Calculated properties

As<sub>2</sub>Be [C2/c], P<sub>As</sub> center (site 2 of 5), 1 in 16 | r²SCAN | lattice constant a 10.66 Å | b 10.66 Å | c 8.331 Å | average nearest-neighbor distance at the 4-coordinate dopant site 2.276 Å | atomic volume change ΔΩ/Ω<sub>0</sub> -1.085 %
ordered Al<sub>0.5</sub>Ga<sub>0.5</sub> [Amm2], Mg<sub>Al</sub> center (next to 8 Al and 2 Ga), 1 in 15 | r²SCAN | lattice constant a 8.858 Å | b 2.782 Å | c 8.631 Å | average nearest-neighbor distance at the 10-coordinate dopant site 2.896 Å | atomic volume change ΔΩ/Ω<sub>0</sub> 0.947 %
Ag<sub>2</sub>Ca [Imma] | r²SCAN | lattice constant a 4.666 Å | b 7.267 Å | c 8.149 Å; vs expt.: a = 4.68, b = 7.26, c = 8.14 Å (diffraction, on the paper's own axes)
NbSi15N16O8 [P1] | HSE | lattice constant a 7.345 Å | b 7.422 Å | c 9.011 Å
fergusonite NbO<sub>4</sub>Y [C2/c], Cu<sub>Nb</sub> center, 1 in 4 | HSE | lattice constant a 6.841 Å | b 10.87 Å | c 4.983 Å | average nearest-neighbor distance at the 4-coordinate dopant site 1.860 Å | atomic volume change ΔΩ/Ω<sub>0</sub> -2.248 %
C<sub>3</sub>GaHf<sub>4</sub> [P6<sub>3</sub>/mmc], B<sub>C</sub> center (site 2 of 2), 1 in 18 | r²SCAN | lattice constant a 3.300 Å | c 24.56 Å | average nearest-neighbor distance at the 6-coordinate dopant site 2.340 Å | atomic volume change ΔΩ/Ω<sub>0</sub> 0.608 %
Ga<sub>6</sub>Rh<sub>4</sub>Y [P-6m2], Pt<sub>Rh</sub> center (9-fold site), 1 in 12 | r²SCAN | lattice constant a 7.363 Å | c 3.789 Å | average nearest-neighbor distance at the 9-coordinate dopant site 2.636 Å | atomic volume change ΔΩ/Ω<sub>0</sub> 0.312 %
Al<sub>2</sub>Mg<sub>2</sub>Se<sub>5</sub> [P-3m1], In<sub>Al</sub> center, 1 in 8 | r2SCAN+D3(BJ) | lattice constant a 3.879 Å | c 16.05 Å | average nearest-neighbor distance at the 4-coordinate dopant site 2.582 Å | atomic volume change ΔΩ/Ω<sub>0</sub> 1.367 %
Cu<sub>2</sub>YZn<sub>3</sub> [P6/mmm], Au<sub>Cu</sub> center, 1 in 12 | r²SCAN | lattice constant a 5.130 Å | c 4.170 Å | average nearest-neighbor distance at the 6-coordinate dopant site 2.631 Å | atomic volume change ΔΩ/Ω<sub>0</sub> 1.319 %
Ga<sub>4</sub>PdSc<sub>5</sub> [P4/mmm] | r²SCAN | lattice constant a 3.352 Å | c 16.49 Å | crystallographic density D<sub>x</sub> 5.469 g/cm³ | ⟨d<sub>NN</sub>⟩ 2.883 Å | minimum distance between any two atoms 2.854 Å
MgO8Cl2 [P21/c], Se substituting for Cl, 1 in 8 | r²SCAN | lattice constant a 4.907 Å | b 8.494 Å | c 7.930 Å | average nearest-neighbor distance at the 4-coordinate dopant site 1.642 Å | atomic volume change ΔΩ/Ω<sub>0</sub> 1.841 %
ordered Sc<sub>0.625</sub>In<sub>0.25</sub>Ga<sub>0.125</sub>N [Cm] | r²SCAN | lattice constant a 20.71 Å | b 3.205 Å | c 5.547 Å
HfN<sub>2</sub>Zn [P3m1] | HSE | lattice constant a 3.249 Å | c 5.296 Å | crystallographic density D<sub>x</sub> 9.326 g/cm³ | ⟨d<sub>NN</sub>⟩ 2.034 Å | minimum distance between any two atoms 1.939 Å
AuP<sub>8</sub>Pd<sub>3</sub> [R-3] | r²SCAN | lattice constant a 8.191 Å | c 10.06 Å
AsHf<sub>4</sub>N<sub>2</sub>Sn [P-6m2] | r²SCAN | lattice constant a 3.338 Å | c 13.20 Å
BBi<sub>2</sub>Sc<sub>4</sub> [I4/mmm], Si<sub>Bi</sub> center, 1 in 10 | r²SCAN | lattice constant a 4.587 Å | c 15.01 Å | average nearest-neighbor distance at the 9-coordinate dopant site 3.012 Å | atomic volume change ΔΩ/Ω<sub>0</sub> -1.402 %
BaWN3 [P1] | r²SCAN | lattice constant a 3.722 Å | b 6.610 Å | c 6.881 Å
Cu<sub>3</sub>In<sub>4</sub>Ni<sub>5</sub> [P3m1], Pd<sub>Cu</sub> center (next to 5 In and 9 Ni), 1 in 9 | r²SCAN | lattice constant a 4.270 Å | c 10.62 Å | average nearest-neighbor distance at the 14-coordinate dopant site 2.824 Å | atomic volume change ΔΩ/Ω<sub>0</sub> 0.755 %
Rb2SeF4Br2 [I4/mmm] | r²SCAN | lattice constant a 7.189 Å | c 9.043 Å
Pb6SSe2Te3 [P3m1], I substituting for Se (site 2 of 2), 1 in 8 | r²SCAN | lattice constant a 4.496 Å | c 21.95 Å | average nearest-neighbor distance at the 6-coordinate dopant site 3.344 Å | atomic volume change ΔΩ/Ω<sub>0</sub> 1.404 %
La2Rh5B4 [Fmmm] | r²SCAN | lattice constant a 5.519 Å | b 10.06 Å | c 11.30 Å | crystallographic density D<sub>x</sub> 8.847 g/cm³ | ⟨d<sub>NN</sub>⟩ 2.315 Å | average nearest-neighbor distance around La (CN = 21) 3.253 Å; vs expt.: a = 5.515, b = 9.964, c = 11.343 Å (diffraction, on the paper's own axes)
ordered Mg<sub>0.25</sub>Hg<sub>0.25</sub>Zn<sub>0.5</sub>Te [R3m], Al<sub>Zn</sub> center (site 2 of 2), 1 in 8 | r²SCAN | lattice constant a 4.491 Å | c 43.93 Å | average nearest-neighbor distance at the 4-coordinate dopant site 2.701 Å | atomic volume change ΔΩ/Ω<sub>0</sub> 1.445 %
MgZnGe3O8 [Cm], Sb substituting for Ge (site 1 of 2), 8.33% Sb | r²SCAN | lattice constant a 9.918 Å | b 5.706 Å | c 4.989 Å | average nearest-neighbor distance at the 6-coordinate dopant site 2.076 Å | atomic volume change ΔΩ/Ω<sub>0</sub> 2.404 %
RhSn<sub>2</sub> [I4/mcm], As<sub>Sn</sub> center, 1 in 16 | r²SCAN | lattice constant a 6.393 Å | c 5.728 Å | average nearest-neighbor distance at the 15-coordinate dopant site 3.207 Å | atomic volume change ΔΩ/Ω<sub>0</sub> -0.972 %